First-principles data

HSE gives Au2 Ba1 F8 (I-4) a calculated least direct gap of 4.79 eV and a calculated band gap with spin-orbit coupling of 4.60 eV.
HSEsol predicts that 4H-SiC (P63mc) has a volume of 10 Å³ per atom. When SiC (R3m) is measured, the volume is 10.36 Å³/atom (diffraction).
r²SCAN gives the (20-1) facet of Hf1 N1 Zr4 (C2/c) a work function of 4.3 eV.
r2SCAN+rVV10, Reuss's bound at 300 K predicts that Bi4As3Se (Pm) has a Reuss bulk modulus at 300 K by r2SCAN of 39.1 GPa.
HSE gives Ba8 Ge7 O24 S1 (P1) a magnetic moment of 0.0 μB per atom.
r²SCAN gives the (201) facet of mullite-type Bi2Ga4O9 a surface energy of 1.0 J/m².
HSE gives Ho3 O6 Sc1 (R-3) a formation energy of -3.8 eV per atom.
HSE06, as a correction to r2SCAN+rVV10 gives the (010) facet of Al1 Cu1 S1 Te1 (Cc) an ionisation energy by HSE06 of 5.92 eV and an electron affinity by HSE06 of 3.41 eV.